Calculations on B1 Ca1 Ge2 Ru2 (#123) with r²SCAN yield a volume of 15.8 Å³ per atom. With HSE06, we obtain for intermetallic Ti2CuAl3 (#156) a volume of 15.9 Å³ per atom. With PBEsol, we obtain for barium nickelate (BaNiO3) (#221) a volume of 11.7 Å³ per atom. Experiment gives BaNiO3 (P63mc) a volume of 13.20 Å³/atom (diffraction). Calculations on PdPt7Ge2 (palladium platinum germanide) (#8) with SevenNet-0 (machine-learned potential) yield a volume of 16.6 Å³ per atom. With GFN1-xTB (tight binding), we obtain for Zr3S2Se4 (R3) (at 1.5 GPa) (remark: doubtful: it relaxed to a cell whose proportions differ from the given one's by over 8%) a volume of 22.7 Å³ per atom. With SG4, we obtain for intermetallic NiSn (#194) a volume of 16.7 Å³ per atom. Experiment gives NiSn (P63/mmc) a volume of 18.18 Å³/atom (diffraction). Calculations on intermetallic CaScTaAu2 (#119) with HISS yield a volume of 23.1 Å³ per atom. Calculations on AgScO2 (silver scandium oxide) (#194) with PBEsol yield a volume of 13.6 Å³ per atom. With PBEsol, we obtain for Zr2GaN (Cm) a volume of 15.8 Å³ per atom. With r²SCAN, we obtain for Ba2TlInSb2 (Cm) a volume of 38.5 Å³ per atom. Calculations on Al4 As3 B1 Sb2 (#160) with PET-OMat-S (machine-learned potential) yield a volume of 24.3 Å³ per atom. Calculations on O1 Pb2 S1 (#26) with LDA yield a volume of 22.6 Å³ per atom. Calculations on Ge1 Li2 Se3 (#44) with LAK yield a volume of 24.3 Å³ per atom. With r²SCAN, we obtain for MgZnSSe (Pmm2) (+1% biaxial strain in the (001) plane) a volume of 22.9 Å³ per atom. Calculations on LaFeGa5 (P4/mmm) with GAM (remark: not the ground state; doubtful) yield a volume of 18.9 Å³ per atom. Calculations on intermetallic SrPdCd (#187) with r²SCAN+SOC yield a volume of 26.4 Å³ per atom. Calculations on intermetallic MgHfZn6 (#123) with PET-OMat-S (machine-learned potential) yield a volume of 16.5 Å³ per atom. With r²SCAN, we obtain for Ba3Pt2AuAs3 (barium platinum gold arsenide) (#155) a volume of 26.6 Å³ per atom. Calculations on MgCu2In2S5 (magnesium copper indium sulfide) (#8) (+4.5% equibiaxial strain in (010)) with PBEsol yield a volume of 22.3 Å³ per atom. Calculations on InGa3P4 (indium gallium phosphide) (#156) (-3.6% equibiaxial strain in (10-10)) with PBEsol yield a volume of 20.4 Å³ per atom. With AM05, we obtain for AlB2-type scandium diboride a volume of 9.8 Å³ per atom. Measurements on it find a volume of 10.08 Å³/atom (diffraction). With PET-MAD-S 1.6 (machine-learned potential), we obtain for calcium arsenide (Ca3As2) (#164) (remark: doubtful: it relaxed to a cell whose proportions differ from the given one's by over 8%) a volume of 28.5 Å³ per atom. With PET-OMat-S (machine-learned potential), we obtain for intermetallic ZrCdGa2 (#123) a volume of 18.7 Å³ per atom. Calculations on Sn5SeTe4 (C2/m) with revPBE0 yield a volume of 31.7 Å³ per atom.